Calculated properties

Compound	Space group	Theory	Remark	Result	expt.
orthorhombic Fe<sub>2</sub>U<sub>3</sub>Si<sub>7</sub>	Cmmm	r²SCAN	-	ε″ (interband, 3 eV) 15; ε″ (interband, 5 eV) 12	-
orthorhombic Ga<sub>5</sub>Pd<sub>3</sub>Sr	Cmcm	r²SCAN	-	electric field gradient (EFG) V<sub>zz</sub> at strontium nuclei 1.43 ×10²¹ V/m²; η of the EFG at Sr 0.73; modulus of the strontium nuclear quadrupole coupling e²Qq/h 10.6 MHz; highest pure quadrupole resonance frequency of strontium 1.69 MHz	-
GaSiAsS	P3m1	r2SCAN+rVV10	-	electron eff. mass (ab plane) 0.62 m_e; electron effective mass m<sub>e</sub>* along the c direction 0.33 m_e	-
orthorhombic ZrMnNaS<sub>3</sub>	Cmcm	r²SCAN	-	avg. Bader vol. (Na) 10.1 Å3; avg. Bader vol. (Mn) 12.2 Å3; avg. Bader vol. (Zr) 13.3 Å3; avg. Bader vol. (S) 29.1 Å3	-
CaNiF6	R-3	r2SCAN+U	-	elastic stiffness C11 49.1 GPa; elastic stiffness C12 4.0 GPa; elastic stiffness C13 22.9 GPa; elastic stiffness C33 68.6 GPa; elastic stiffness C44 35.8 GPa; elastic stiffness C14 -15.1 GPa	-
tetragonal PtNi<sub>2</sub>Ti<sub>2</sub>	P4/mbm	r²SCAN	-	K<sub>0</sub> 203 GPa	-
orthorhombic AlVTi<sub>2</sub>	Cmcm	r²SCAN	-	Ti 3d PDOS at E<sub>F</sub> (states/eV/Ti atom) 0.66; V 3d PDOS at E<sub>F</sub> (states/eV/V atom) 0.56; Al 3p PDOS at E<sub>F</sub> (states/eV/Al atom) 0.12	-
CoMn5Se12	C2/m	r2SCAN+rVV10	-	Drude plasma energy ħΩ_p 1.85 eV; RMS Fermi velocity 3.10 ×10⁵ m/s; λ × ρ<sub>0</sub> 48.4 ×10⁻¹⁶ Ω m²; minimum unscreened plasma frequency 1.41 eV; maximum plasma frequency 2.03 eV; resistivity scaling figure of merit ρλ for the best axis 39.1 ×10⁻¹⁶ Ω m²	-
K3TmSi2O7	P63/mcm	r²SCAN	-	V/N 15 Å³ per atom	volume = 15.24 Å³/atom (diffraction)
RbIrO3	Cmcm	r²SCAN	-	Ir–O nearest-neighbor distance 1.92 Å; Rb–O nearest-neighbor distance 2.82 Å	-
rhombohedral Y<sub>6</sub>TeS<sub>12</sub>	R-3	r²SCAN	-	elastic shear modulus 24.1 GPa; Young's modulus 64.7 GPa; Poisson ratio 0.34; density 3.82 g/cc; bulk modulus B 68.3 GPa; elastic anisotropy (universal index) 0.13	-
V3Ru	Cmcm	r²SCAN	-	Re(ε) at 633 nm -2.3; absorptive part ε<sub>2</sub> of the complex permittivity for 633 nm light 36	-
triclinic CoZnSr<sub>3</sub>O<sub>6</sub>	P-1	HSE06	-	maximum absolute local magnetic moment on Co (atomic-sphere integration) 1.03 μB	-
trigonal V<sub>2</sub>NiBiO<sub>8</sub>	P-3m1	HSE06	-	maximum absolute local magnetic moment on Ni (atomic-sphere integration) 1.77 μB; maximum absolute local magnetic moment on O (atomic-sphere integration) 0.15 μB	-
BaAgInP2	C2/m	r2SCAN+rVV10	elastically unstable	elastic stiffness C46 1.4 GPa	-
orthorhombic AlLaSi<sub>2</sub>	Pnma	r²SCAN	-	La 5d PDOS per atom integrated over occupied states 2.3; occupied La 5d band center relative to the Fermi level -2.79 eV; La 4f PDOS per atom integrated over occupied states 0.2; occupied La 4f band center relative to the Fermi level -1.47 eV; Al 3p PDOS per atom integrated over occupied states 1.9; occupied Al 3p band center relative to the Fermi level -4.79 eV	-